crystal, symmetry, expt., method, atomic volume [A^3/atom]
TiIBr2, C2/m, -, r2SCAN+U+rVV10, 31.6
PtPb2, Pnnm, -, r2SCAN, 26.4
Ti2NiBe3, R-3m, -, r2SCAN, 11.3
spinel Co2GeO4, -, -, r2SCAN, 10.3
MnPoF6, Fm-3m, -, PBE+U, 19.9
Ca3Mn3SnGe2, P-62m, -, r2SCAN, 22.1
ZrO2, C2/m, ZrO2 (P21/c): volume = 11.74 Å³/atom (diffraction), r2SCAN, 14.8
AuGa, P63/mmc, AuGa (Pnma): volume = 17.14 Å³/atom (diffraction), r2SCAN, 18.7
Tl3TaSe4, P-43m, -, r2SCAN, 61.5
LiMnCl3, C2/m, -, r2SCAN+U, 21.4
Ce3B2N4, Immm, volume = 13.40 Å³/atom (diffraction), r2SCAN, 12.9
UCr2Si2, I4/mmm, volume = 16.09 Å³/atom (diffraction), r2SCAN, 17.0